In the lab, Ti (P63/mmc) shows a volume of 17.66 Å³/atom (diffraction). When titanium (Ti) in Fm-3m is calculated with DFT (PBE), the volume is 17.4 Å³ per atom.
We ran vdW-DF2 on SrIr2 in Fd-3m and found that its volume is 21.1 Å³ per atom.
We ran DFT (PBEsol) on ZrSiC2 in P3m1 (-1.5% biaxial strain in the (0001) plane) and found that its volume is 13.0 Å³ per atom.
When CuAu-ordered GaAlN2 (+0.8% biaxial strain in the (001) plane) is calculated with PET-OMat-S (machine-learned potential), the volume is 11.3 Å³ per atom.
When GaBAs2 in P-4m2 (-2.4% uniaxial strain along [110]) is calculated with DFT (PBE), the volume is 18.4 Å³ per atom.
Measurements on Mo (Im-3m) find a volume of 15.59 Å³/atom (diffraction). We ran LAK on body-centered cubic molybdenum and found that its volume is 16.3 Å³ per atom.
In experiments on SnTe (Fm-3m), the volume is 31.55 Å³/atom (diffraction). We ran DFT (PBE) on rock-salt tin telluride in Fm-3m and found that its volume is 32.7 Å³ per atom.
Experimentally, unstrained CeO2 (Fm-3m) has a volume of 13.18 Å³/atom (298 K, diffraction). We ran SevenNet-l3i5 (machine-learned potential) on ceria (CeO2) in Fm-3m (-1.5% biaxial strain in the (001) plane) and found that its volume is 13.3 Å³ per atom.
When BeTe in F-43m (+1.6% biaxial strain in the (001) plane) is calculated with GFN1-xTB (tight binding), the volume is 21.8 Å³ per atom.
In the lab, Li2IrGa (Fm-3m) shows a volume of 13.77 Å³/atom (diffraction). We ran DFT (PBEsol) on Li2IrGa in F-43m and found that its volume is 13.0 Å³ per atom.
When Hf2Ge in I4/mcm (-1.2% biaxial strain in the (001) plane) is calculated with PET-OMAD-S (machine-learned potential), the volume is 18.6 Å³ per atom.
Experimentally, NbN (P-6m2) has a volume of 10.44 Å³/atom (diffraction). When WC-type niobium nitride in P-6m2 is calculated with SevenNet-l3i5 (machine-learned potential), the volume is 11.1 Å³ per atom.